How well do first-principles methods describe Zn2MoO4(TeO3) (P21)?

Density: calculated: HSE06 hybrid DFT 4.82 g/cm³; r2SCAN meta-GGA 4.96 g/cm³ | expt.: 4.978 g/cm³ (monoclinic, from X-ray cell)
Volume: calculated: PBE+U 15.09 Å³/atom; LAK 14.55 Å³/atom; DFT (PBE) 15.07 Å³/atom; DFT (PBEsol) 14.12 Å³/atom; r²SCAN0 14.02 Å³/atom; PBE0 14.57 Å³/atom; rev-vdW-DF2 14.32 Å³/atom; r²SCAN+D4 13.88 Å³/atom; HSEsol 13.93 Å³/atom; HSE06 hybrid DFT 14.6 Å³/atom; BEEF-vdW 15.34 Å³/atom; DFT-LDA 13.25 Å³/atom; r2SCAN meta-GGA 14.18 Å³/atom; rVV10 14.6 Å³/atom | expt.: 14.14 Å³/atom (293 K, diffraction)